{"compound": "CeRhIn5", "space_group": "P4/mmm", "method": "r2SCAN", "formation enthalpy [eV/atom]": -0.57}
{"compound": "RuGa2", "space_group": "Fddd", "method": "revTPSS", "formation enthalpy [eV/atom]": -0.50, "experimental value": "formation enthalpy -123 kJ/mol (give or take 0.017, by direct synthesis calorimetry)"}
{"compound": "strontianite (SrCO3)", "space_group": "Pnma", "method": "vdW-DF-cx", "formation enthalpy [eV/atom]": -2.40, "experimental value": "formation enthalpy -1220.1 kJ/mol (298 K)"}
{"compound": "Ag2Mo2O7", "space_group": "P-1", "method": "LDA", "formation enthalpy [eV/atom]": -1.67}
{"compound": "B6P", "space_group": "R-3m", "method": "PBE+D3", "formation enthalpy [eV/atom]": -0.30, "experimental value": "formation enthalpy -129.7 kJ/mol (298 K, from white phosphorus; uncertainty up to 25 kcal/mol; assumed Debye temperature used, vapour equilibrium)"}
{"compound": "pyrite-type PtSb2", "space_group": "Pa-3", "method": "HSE06", "formation enthalpy [eV/atom]": -0.61, "experimental value": "formation enthalpy -159.6 kJ/mol, or -0.5514 eV/atom (powder, high-temperature direct synthesis calorimetry)"}
{"compound": "C15 NbCo2", "method": "vdW-DF2", "formation enthalpy [eV/atom]": -0.14, "experimental value": "formation enthalpy -13.7 kcal/mol (298 K)"}
{"compound": "alpha-Cd3P2", "method": "vdW-DF3-opt2", "formation enthalpy [eV/atom]": -0.03, "experimental value": "formation enthalpy -27.4 kcal/mol (298 K)"}
{"compound": "Na2WO4", "space_group": "Fd-3m", "method": "LDA", "formation enthalpy [eV/atom]": -2.38, "experimental value": "formation enthalpy -1542 kJ/mol (298 K, Kubaschewski's thermochemical tables)"}
{"compound": "MnP-type PtSi", "method": "vdW-DF2", "formation enthalpy [eV/atom]": -0.42, "experimental value": "formation enthalpy -120 kJ/mol (298.15 K)"}
{"compound": "hexagonal La2O2S", "method": "r2SCAN+rVV10", "formation enthalpy [eV/atom]": -3.50, "experimental value": "formation enthalpy -3.573 eV/atom (powder, average of compiled experimental values)"}
{"compound": "K3CdB5O10", "space_group": "P21/c", "method": "HSE06+D3", "formation enthalpy [eV/atom]": -2.36}
{"compound": "rock-salt SmTe", "system": "4f in valence", "method": "BLYP", "formation enthalpy [eV/atom]": -1.74}
{"compound": "Tl4Ta2S11", "space_group": "P-1", "method": "r2SCAN", "formation enthalpy [eV/atom]": -0.68}
{"compound": "CaCu5-type LaNi5", "space_group": "P6/mmm", "method": "vdW-DF3-opt2", "formation enthalpy [eV/atom]": -0.30, "experimental value": "formation enthalpy -157.8 kJ/mol, or -0.2726 eV/atom (298 K, direct reaction calorimetry)"}
{"compound": "WB4", "space_group": "P63/mmc", "method": "BLYP", "formation enthalpy [eV/atom]": -0.17}